Formula & Space group & System & experiment & Method & Result \\
\hline
GaIn3P4 & Cm & - & - & r2SCAN meta-GGA & density ρ 4.601 g/cc; ⟨d$_{NN}$⟩ 2.458 Å; lattice parameter a 13.58 Å; b-axis length 4.089 Å; c 7.100 Å; β (conventional cell) 99.91 deg \\
rock-salt ZrN & Fm$\bar{3}$m & - & density 7.349 g/cm³ (NaCl type, X-ray density), a = 4.567 Å (NaCl type) & DFT (PBEsol) & density ρ 7.450 g/cc; ⟨d$_{NN}$⟩ 2.272 Å; lattice parameter a 4.544 Å; ⟨d⟩ from the Zr site to its 6 NNs 2.272 Å \\
tetragonal Ta$_3$SbSe$_{10}$ & P4mm & - & - & DFT (PBEsol) & density ρ 4.036 g/cc; ⟨d$_{NN}$⟩ 2.442 Å; lattice parameter a 6.698 Å; c 13.34 Å; ⟨d⟩ from the Se site to its 2 NNs 2.532 Å \\
Na2TaNbO6 & P4/mmm & - & - & DFT (PBEsol) & density ρ 5.620 g/cc; ⟨d$_{NN}$⟩ 2.132 Å; lattice parameter a 3.946 Å; c 7.892 Å; ⟨d⟩ from the Na site to its 12 NNs 2.790 Å \\
cubic SnGe$_5$N$_8$ & F$\bar{4}$3m & uniaxial [001] strain of +0.8% & - & DFT (PBE) & density ρ 6.483 g/cc; ⟨d$_{NN}$⟩ 1.986 Å; shortest Sn nearest-neighbour distance 2.040 Å; longest Sn bond length in the first coordination shell 2.040 Å; mean transverse normal strain -0.259 % \\
rock-salt HfC & Fm$\bar{3}$m & uniaxial [001] strain of +1% & unstrained HfC (cubic, Fm-3m): density 12.7 g/cm³ & DFT (PBEsol) & density ρ 12.78 g/cc; ⟨d$_{NN}$⟩ 2.305 Å; shortest Hf nearest-neighbour distance 2.305 Å; longest Hf bond length in the first coordination shell 2.331 Å; mean transverse normal strain -0.161 % \\
SiSSe & P3m1 & - & SiSSe (phase not stated): density 2.63 g/cm³ (orthorhombic, shock-synthesised) & PBE+D3(BJ) & density ρ 3.994 g/cc; ⟨d$_{NN}$⟩ 2.371 Å; lattice parameter a 3.371 Å; c 5.877 Å; ⟨d⟩ from the Si site to its 6 NNs 2.386 Å \\
rhombohedral NbGe$_2$Sb & R3m & - & - & r2SCAN meta-GGA & density ρ 7.214 g/cc; ⟨d$_{NN}$⟩ 2.645 Å; lattice parameter a 3.715 Å; c 20.80 Å; ⟨d⟩ from the Nb site to its 7 NNs 2.773 Å \\
HfZrGe2O8 & C2/m & - & - & DFT (PBE) & density ρ 6.611 g/cc; ⟨d$_{NN}$⟩ 1.961 Å; lattice parameter a 9.407 Å; b-axis length 6.163 Å; c 4.706 Å; β (conventional cell) 91.23 deg \\
monoclinic TaNbS$_5$ & P2/m & - & - & DFT (PBEsol) & density ρ 4.025 g/cc; ⟨d$_{NN}$⟩ 2.291 Å; lattice parameter a 5.975 Å; b-axis length 3.902 Å; c 15.37 Å; β (conventional cell) 90.06 deg \\
trigonal WReS$_3$Se & P3m1 & - & - & PBE+D3(BJ) & density ρ 8.566 g/cc; ⟨d$_{NN}$⟩ 2.421 Å; lattice parameter a 3.135 Å; c 12.42 Å; ⟨d⟩ from the Re site to its 6 NNs 2.474 Å \\
cubic KSc$_3$VP$_4$ & P$\bar{4}$3m & (001)-plane biaxial strain: +2.4% & - & DFT-LDA & density ρ 2.459 g/cc; ⟨d$_{NN}$⟩ 2.471 Å; shortest Sc nearest-neighbour distance 2.571 Å; longest Sc bond length in the first coordination shell 2.579 Å; out-of-plane strain ε$_⊥$ for the (001) orientation -3.206 % \\
tetragonal SrMgF$_4$ & P4/mmm & - & SrMgF4 (Cmcm): density 3.9 g/cm³ (X-ray density, X-ray powder diffraction) & DFT (PBE) & density ρ 3.848 g/cc; ⟨d$_{NN}$⟩ 2.302 Å; lattice parameter a 3.808 Å; c 5.593 Å; ⟨d⟩ from the Mg site to its 8 NNs 2.271 Å \\
SrCdDySbO6 & F-43m & - & - & DFT (PBE) & density ρ 6.642 g/cc; ⟨d$_{NN}$⟩ 2.201 Å; lattice parameter a 8.341 Å; ⟨d⟩ from the Cd site to its 12 NNs 2.950 Å \\
fluorite-type PtAl$_2$ & - & - & density 7.963 g/cm³ (X-ray), a = 5.91 Å (fluorite, 298 K) & DFT (PBE) & density ρ 7.876 g/cc; ⟨d$_{NN}$⟩ 2.574 Å; lattice parameter a 5.944 Å; ⟨d⟩ from the Al site to its 4 NNs 2.574 Å \\
rhombohedral NiZnPBr & R3m & - & - & rev-vdW-DF2 & density ρ 5.741 g/cc; ⟨d$_{NN}$⟩ 2.460 Å; lattice parameter a 3.468 Å; c 19.58 Å; ⟨d⟩ from the Ni site to its 9 NNs 2.800 Å \\
monoclinic HfW$_2$ZrSi$_4$ & Pm & - & - & r2SCAN meta-GGA & density ρ 9.936 g/cc; ⟨d$_{NN}$⟩ 2.555 Å; lattice parameter a 6.236 Å; b-axis length 4.039 Å; c 9.954 Å; β (conventional cell) 91.78 deg \\
Nb3WSe8 & Imm2 & - & - & PBE+D3(BJ) & density ρ 7.267 g/cc; ⟨d$_{NN}$⟩ 2.570 Å; lattice parameter a 3.385 Å; b-axis length 25.20 Å; c 5.863 Å; ⟨d⟩ from the Nb site to its 6 NNs 2.588 Å \\
PtCs$_{2}$Cl$_{6}$ & Fm$\bar{3}$m, #225 & uniaxially strained by -1.5% along [001] & unstrained PtCs2Cl6 (Fm-3m): density 4.197 g/cm³ & DFT (PBE) & density ρ 3.785 g/cc; ⟨d$_{NN}$⟩ 2.661 Å; shortest Pt nearest-neighbour distance 2.353 Å; longest Pt bond length in the first coordination shell 2.353 Å; mean transverse normal strain 0.462 % \\
rutile CrO$_2$ & P4$_2$/mnm & - & density 4.89 g/cm³ (rutile, X-ray density), a = 4.419, c = 2.915 Å & DFT (PBEsol) & density ρ 4.998 g/cc; ⟨d$_{NN}$⟩ 1.884 Å; lattice parameter a 4.394 Å; c 2.890 Å; ⟨d⟩ from the Cr site to its 6 NNs 1.890 Å \\
Ca2TiPbO6 & Amm2 & - & - & r2SCAN meta-GGA & density ρ 5.210 g/cc; ⟨d$_{NN}$⟩ 2.004 Å; lattice parameter a 7.932 Å; b-axis length 5.743 Å; c 6.034 Å; ⟨d⟩ from the Ca site to its 11 NNs 2.849 Å \\
trigonal Cu$_2$CdGeO$_4$ & P$\bar{3}$m1 & - & - & DFT (PBE) & density ρ 5.650 g/cc; ⟨d$_{NN}$⟩ 1.908 Å; lattice parameter a 3.302 Å; c 11.71 Å; ⟨d⟩ from the Cd site to its 6 NNs 2.274 Å \\
hexagonal Sc$_2$Ni$_2$N$_3$Br$_3$ & P$\bar{6}$m2 & - & - & DFT (PBE) & density ρ 4.817 g/cc; ⟨d$_{NN}$⟩ 2.217 Å; lattice parameter a 3.667 Å; c 14.48 Å; d$_{avg}$ (Br site to first-shell neighbours) 2.619 Å \\
ScSb3STe5 & R3m & - & - & PBE+D3(BJ) & density ρ 6.160 g/cc; ⟨d$_{NN}$⟩ 2.910 Å; lattice parameter a 4.152 Å; c 58.51 Å; ⟨d⟩ from the Sc site to its 6 NNs 2.922 Å \\
CdF2 & P-3m1 & - & CdF2 (Fm-3m): density 6.33 g/cm³ (298 K) & PBE+D3(BJ) & density ρ 6.109 g/cc; ⟨d$_{NN}$⟩ 2.312 Å; lattice parameter a 3.710 Å; c 10.29 Å; ⟨d⟩ from the F site to its 3 NNs 2.312 Å \\
HfTa3Si4 & Pm & - & - & DFT-LDA & density ρ 11.40 g/cc; ⟨d$_{NN}$⟩ 2.495 Å; lattice parameter a 6.478 Å; b-axis length 3.751 Å; c 9.997 Å; β (conventional cell) 90.06 deg \\
monoclinic Ga$_6$PSb$_5$ & Cm & - & - & r2SCAN meta-GGA & density ρ 5.369 g/cc; ⟨d$_{NN}$⟩ 2.556 Å; lattice parameter a 15.82 Å; b-axis length 4.244 Å; c 10.14 Å; β (conventional cell) 106.0 deg \\
monoclinic TiPt$_3$SSe$_7$ & Pm & - & - & PBE+D3(BJ) & density ρ 8.345 g/cc; ⟨d$_{NN}$⟩ 2.474 Å; lattice parameter a 6.237 Å; b-axis length 3.665 Å; c 10.60 Å; β (conventional cell) 91.01 deg \\
BaCu2O2 & I41/amd & - & a = 5.722, c = 10.064 Å (diffraction) & DFT (PBE) & density ρ 5.713 g/cc; ⟨d$_{NN}$⟩ 2.015 Å; lattice parameter a 5.822 Å; c 10.16 Å; ⟨d⟩ from the Ba site to its 6 NNs 2.832 Å \\
orthorhombic ZnGe$_2$O$_5$ & Cmcm & - & - & DFT (PBEsol) & density ρ 5.584 g/cc; ⟨d$_{NN}$⟩ 1.868 Å; lattice parameter a 3.598 Å; b-axis length 9.748 Å; c 9.857 Å; ⟨d⟩ from the Ge site to its 6 NNs 1.926 Å \\
trigonal ZrSi$_4$C$_5$ & P3m1 & - & - & DFT (PBEsol) & density ρ 3.835 g/cc; ⟨d$_{NN}$⟩ 1.920 Å; lattice parameter a 3.154 Å; c 13.25 Å; ⟨d⟩ from the Zr site to its 4 NNs 2.123 Å \\
beta1-NiZn & P4/mmm & - & a = 2.751, c = 3.211 Å (tetragonal) & DFT (PBEsol) & density ρ 8.947 g/cc; ⟨d$_{NN}$⟩ 2.484 Å; lattice parameter a 2.672 Å; c 3.226 Å; ⟨d⟩ from the Zn site to its 8 NNs 2.484 Å \\